Computed values

Measurements on NaBiS2 (alloy, Fm-3m) find a band gap of 1.4 eV (nanostructure, optical absorption). HSE06@PBE gives sodium bismuth sulfide (Fdd2, orthorhombic) a computed direct band gap of 1.287 eV. GGA-PBE predicts that YLuAsBi (R3m, rhombohedral) has a ΔH<sub>f</sub> of -1.14 eV atom⁻¹. optB88-vdW predicts that a neutral Ru vacancy in RuCuAl<sub>4</sub> (P4/mmm, tetragonal) (24-atom cell) has an electronic DOS in a window of about ±0.4 eV centered on the Fermi energy of 0.421 states/eV per atom. HSE gives Sr<sub>2</sub>ZrRuO<sub>6</sub> (I4/m, tetragonal) a max. atomic spin moment m<sub>s</sub> of 1.563 μ_B.